When Ni6AlCu in C2/m is calculated with PBEsol (remark: doubtful: it relaxed to a cell whose proportions differ from the given one's by over 8%), the net spin moment is 0.2 μ_B/atom.

When a (110) slab of cubic tellurium in Pm3̄m (11.1 Å thin film) is calculated with HSE06, the WF is 4.8 eV. In the lab, Te (P3121) shows a work function of 4.95 eV.

When rhombohedral Zr₃TaC₂N₂ in R3̄m is calculated with r²SCAN+SOC (remark: doubtful: it includes the strain energy of another functional's geometry), the formation energy from the elements is -1.5 eV/atom.

We ran r²SCAN+SOC on trigonal RbHgBiBr₆ in P312 (remark: doubtful) and found that its reciprocal of the direction-averaged inverse hole effective mass is 7.471 m0.

When a neutral lutetium vacancy in hexagonal RbLuO₂ in P6₃/mmc (supercell of 32 atoms) is calculated with PBEsol, the net spin magnetisation per cell is 2.943 μB and the largest on-site spin moment is 0.407 μB.

We ran r2SCAN on a neutral indium interstitial in orthorhombic InAl₅P₆ in C222 (supercell of 24 atoms) and found that its largest displacement of a host atom is 1.564 Å.

When a (101) slab of tetragonal LaY₄Ag in P4/mmm (10.4 Å thin film) is calculated with rev-vdW-DF2 (remark: doubtful: it includes the strain energy of another functional's geometry), the γ_surf is 1.2 J/m².

When neutral hydrogen at an interstitial site in monoclinic Co₅Pt₇ in Cm (36-atom cell, Pt-rich growth conditions) is calculated with MACE-MPA-0 (machine-learned potential), the E_f is 0.4 eV.

We ran WC on a (100) slab of tetragonal Cs₂RhF₄Cl₂ in I4/mmm (3.5 Å thin film) (remark: doubtful: it includes the strain energy of another functional's geometry) and found that its γ_surf is 0.2 J/m².

When the (110) surface of Ti2Se in C2/m (9.8 Å film) is calculated with PBEsol, the γ_surf is 1.5 J/m².

When zirconium on the yttrium site (next to 3 As and 3 Te) in trigonal Y₃AsTe₂ in P3̄m1 (1 in every 12 substituted) is calculated with PBEsol, the electronic density of states near the Fermi level (within about 0.4 eV) is 0.515 states/eV per atom.

We ran MEAM (force field) on a (100) slab of tetragonal Fe₇Co in I4/mmm (4.0 Å thin film) and found that its γ_surf is 2.3 J/m².

We ran MACE-MPA-0 (machine-learned potential) on orthorhombic Li₂RuSnO₆ in Pnn2 and found that its formation energy from the elements is -1.5 eV/atom.

When a neutral Ga-on-In antisite in MgInGaTe4 in I-4 (35-atom cell, from the pure elements) is calculated with HSE06, the E_f is 0.1 eV.

When a (110)-oriented film of BeGeN₂ (roughly 7 angstroms thick, using the ordered phase's crystallographic axes) is calculated with PBEsol, the calculated E_g (direct) is 1.779 eV.

When NiGe2 in Fm-3m is calculated with MACE-MPA-0 (machine-learned potential), the arithmetic mean of the Voigt and Reuss shear moduli is 34.90 GPa, the isotropic Young's modulus in the Voigt–Reuss–Hill (VRH) scheme is 94.96 GPa, the elastic modulus C11 is 174.6 GPa, the elastic modulus C12 is 82.97 GPa, the elastic modulus C44 is 29.05 GPa and the isotropic Poisson ratio (VRH) is 0.361.

When a (001) slab of tetragonal Ti₃Pd₄ in I4/mmm (10.2 Å thin film) is calculated with rev-vdW-DF2 (remark: doubtful: it includes the strain energy of another functional's geometry), the γ_surf is 2.4 J/m².

We ran PBEsol on a (001) slab of orthorhombic Ti₂NbAl₉ in Immm (17.2 Å thin film) and found that its γ_surf is 2.0 J/m².

We ran r²SCAN+D3(BJ) on monoclinic Sb₄STe₅ in Cm (remark: doubtful: the gap is so narrow that the bands may be inverted) and found that its reciprocal of the direction-averaged inverse hole effective mass is 0.113 m0.

We ran LDA on cadmium on the copper site in monoclinic Cu₂SnTe₃ in Cm (1 in every 10 substituted) and found that its electronic density of states near the Fermi level (within about 0.4 eV) is 0.328 states/eV per atom.

When FrAgSnF6 in P312 is calculated with HISS, the calculated bandgap is 5.7 eV.

We ran LDA on a two-dimensional structure of BiSb₃S₃Te₃ and found that its ionization energy is 5.3 eV.

We ran MACE-MPA-0 (machine-learned potential) on monoclinic Ti₃TeSe₂ in C2/m (remark: doubtful: it includes the strain energy of another functional's geometry) and found that its formation energy from the elements is -0.9 eV/atom.

We ran PBEsol on trigonal MgHf₂Ni₄Al in P3̄m1 and found that its formation energy from the elements is -0.5 eV/atom.

We ran r2SCAN on a neutral hafnium vacancy (next to 12 Al and 4 Hf) in rhombohedral Hf₃NbAl₈ in R3m (supercell of 48 atoms) and found that its mean outward displacement of first-shell atoms from the defect site is 0.012 Å and its largest displacement of a host atom is 0.030 Å.

When gallium on the aluminum site (site 1 of 3) in orthorhombic MgLa₂Zn₃Al₄ in C222 (1 in every 12 substituted) is calculated with r2SCAN, the electronic density of states near the Fermi level (within about 0.4 eV) is 0.313 states/eV per atom.

We ran SevenNet-0 (machine-learned potential) on beryllium on the nickel site in Cu3Au-type Ni₃In (1 in every 24 substituted) and found that its energy of substitution is -0.1 eV.

When tetragonal Cs₄CrSe₄ in I4̄2m is calculated with PBEsol, the calculated bandgap is 0.6 eV.

We ran HSE06 on the (101) surface of W3B2 in P4/mbm (8.4 Å film) and found that its electronic density of states near the Fermi level (within about 0.2 eV) is 0.411 states/eV per atom.

When the (101) surface of Mn3B2 in P4/mbm (3.8 Å film) is calculated with HISS, the calculated bandgap is 0.0 eV.

When orthorhombic CuAgHgSiSe₂Te₂ in Aem2 is calculated with TASK, the threshold energy for strong absorption (10 per micrometer) is 1.777 eV, the power reflection coefficient at 589 nm is 32.14 %, the 589 nm refractive index is 3.223, the absorption index k at 589 nm is 1.079, the 193 nm refractive index is 1.980 and the absorption index k at 193 nm is 1.501.

When tellurium on the selenium site in orthorhombic MgCd₃S₂Se₂ in Amm2 (1 in every 8 substituted) is calculated with r²SCAN+D3(BJ)-ATM, the calculated largest energy gap near the Fermi level is 1.518 eV and the calculated electronic gap between occupied and empty levels is 1.518 eV.